{"compound": "Li3Co5O10", "space_group": "C2/m", "method": "DFT (r2SCAN)", "density [g/cm³]": 4.93, "energy above competing phases [meV/atom]": 28, "cohesive energy [eV/atom]": 4.70, "states at Fermi level [per eV per atom]": 0.20}
{"compound": "F2 Mn1 O8 P2 V1", "space_group": "P-1", "method": "r²SCAN+U", "net moment [μB/atom]": 0.00}
{"compound": "Ga1 Ge2 La2", "space_group": "Cmcm", "method": "DFT (r2SCAN)", "volume [Å³/atom]": 25.0}
{"compound": "I3 Si1 Tl1", "space_group": "Pna2_1", "method": "r²SCAN+rVV10", "volume [Å³/atom]": 37.3}
{"compound": "Ca1 Cu2 O8 Pb2 Tl2", "space_group": "I4/mmm", "method": "DFT (r2SCAN)", "volume [Å³/atom]": 14.1}
{"compound": "As2 Li2 Ra1 Zn1", "space_group": "P3m1", "method": "hybrid DFT (HSE06)", "calculated band gap [eV]": 0.74}
{"compound": "Cl5 Co1 Cs3", "space_group": "I4/mcm", "method": "r²SCAN+U", "density [g/cm³]": 3.37}
{"compound": "N5 Sc1 Zr3", "space_group": "Cm", "method": "DFT (r2SCAN)", "energy of formation [eV/atom]": -1.83}
{"compound": "ferroelectric monopotassium phosphate", "method": "DFT (r2SCAN)", "energy of formation [eV/atom]": -1.96, "experiment": "KH2PO4 (I-42d): formation enthalpy = -362.7 kcal/mol (298 K, relative to white phosphorus)"}
{"compound": "gadolinium bromide tungstate", "space_group": "C2/m", "method": "r²SCAN+rVV10", "remark": "the magnetic order is undecided", "largest atomic moment [μB]": 6.87, "magnetisation [T]": 0.00, "lead of parallel spins over the best other order [meV per magnetic atom]": 0.0}
{"compound": "Co4 Fe1 Mn1 Si2", "space_group": "P4/mmm", "method": "DFT (r2SCAN)", "energy of formation [eV/atom]": -0.47}
{"compound": "Br4 Cs1 In1", "space_group": "I-4", "method": "hybrid DFT (HSE06)", "calculated least direct gap [eV]": 4.28}
{"compound": "C2 K2 Pt1", "space_group": "P-3m1", "method": "DFT (r2SCAN)", "density [g/cm³]": 4.16, "cohesive energy [eV/atom]": 4.70}
{"compound": "Bi1 F1 Po1", "space_group": "R3m", "method": "hybrid DFT (HSE06)", "calculated band gap [eV]": 1.33}
{"compound": "ordered LiHg0.5Cd0.5OBr0.5Cl0.5", "space_group": "Pmma", "method": "DFT (PBE)", "density [g/cm³]": 5.14, "cohesive energy [eV/atom]": 2.83}
{"compound": "NaCu2W2Cl9", "space_group": "P-6", "method": "DFT (r2SCAN)", "largest atomic moment [μB]": 1.27, "magnetisation [T]": 0.00, "lead of parallel spins over the best other order [meV per magnetic atom]": -117}
{"compound": "iron difluoride", "space_group": "I-42d", "method": "r²SCAN+U", "largest atomic moment [μB]": 3.36, "magnetisation [T]": 0.00, "lead of parallel spins over the best other order [meV per magnetic atom]": -18.8, "experiment": "FeF2 (P42/mnm): ordered moment = 4 μB (for Fe, 23 K); FeF2 (amorphous): saturation moment per atom = 1.3 μB (film, approximate; saturated at high field, below 21 K, magnetization)"}
{"compound": "Au3 Ir1 Zn5", "space_group": "I4mm", "method": "DFT (r2SCAN)", "volume [Å³/atom]": 14.9}
{"compound": "antimony selenide iodide", "space_group": "P3m1", "method": "diffusion Monte Carlo on cohesion (with LDA's fixed nodes)", "cohesive energy by diffusion Monte Carlo [eV per atom]": 2.41}
{"compound": "Nb3 S7", "space_group": "P-3", "method": "DFT (r2SCAN)", "share of S p in the states at the Fermi level [%]": 28}
{"compound": "Mg4Zr5Zn", "space_group": "P4/mmm", "method": "DFT (r2SCAN)", "volume [Å³/atom]": 21.8}
{"compound": "Hf1 Li1 Se2", "space_group": "P3m1", "method": "DFT (r2SCAN)", "energy of formation [eV/atom]": -1.45}
{"compound": "Li1 P4 Ru4 Zn1", "space_group": "Cmmm", "method": "DFT (r2SCAN)", "density [g/cm³]": 6.87, "cohesive energy [eV/atom]": 4.77, "states at Fermi level [per eV per atom]": 0.528}
{"compound": "LiCaCrF6", "space_group": "P-31c", "system": "double counting: following, kelvin: 600", "method": "PBEsol+DMFT at 600 K, paramagnetic", "paramagnet's largest lasting local moment along one axis by DMFT [μB]": 2.9, "largest instantaneous local moment along one axis by DMFT [μB]": 3.02}
{"compound": "pure-silica chabazite (SiO2)", "space_group": "R-3m", "method": "DFT (r2SCAN)", "density [g/cm³]": 1.51, "energy above competing phases [meV/atom]": 21, "cohesive energy [eV/atom]": 6.45, "experiment": "SiO2 (amorphous, fused quartz): density = 2.2 g/cm³ (298 K); SiO2 (α-quartz, P3121): cohesive energy = 1857 kJ/mol (298 K, atomisation enthalpy at 25 °C)"}
{"compound": "HgF2", "space_group": "P-62m", "method": "r²SCAN+rVV10", "volume [Å³/atom]": 12.6, "experiment": "HgF2 (Fm-3m): volume = 14.17 Å³/atom (diffraction)"}
{"compound": "LuNi4Bi", "space_group": "F-43m", "method": "DFT (r2SCAN)", "volume [Å³/atom]": 14.6}
{"compound": "Ce3AlCl3", "space_group": "Pm-3m", "method": "DFT (r2SCAN)", "density [g/cm³]": 4.37, "energy above competing phases [meV/atom]": 7, "cohesive energy [eV/atom]": 4.43, "states at Fermi level [per eV per atom]": 0.45}
{"compound": "Li2 Mn3 Na5 Se10", "space_group": "C2/m", "method": "DFT (r2SCAN)", "volume [Å³/atom]": 21.1}
{"compound": "Th2FeAl4Ge2", "space_group": "I4/mmm", "method": "DFT (r2SCAN)", "density [g/cm³]": 7.16, "energy above competing phases [meV/atom]": 4, "cohesive energy [eV/atom]": 4.81, "states at Fermi level [per eV per atom]": 0.39}
{"compound": "Cl1 F1 Na2 O4", "space_group": "Pnma", "method": "DFT (r2SCAN)", "density [g/cm³]": 2.39, "cohesive energy [eV/atom]": 3.16}
{"compound": "uranium diarsenide", "space_group": "P4/nmm", "method": "DFT (PBE)", "calculated band gap [eV]": 0.00, "experiment": "band gap = 0 eV (a metal, no gap)"}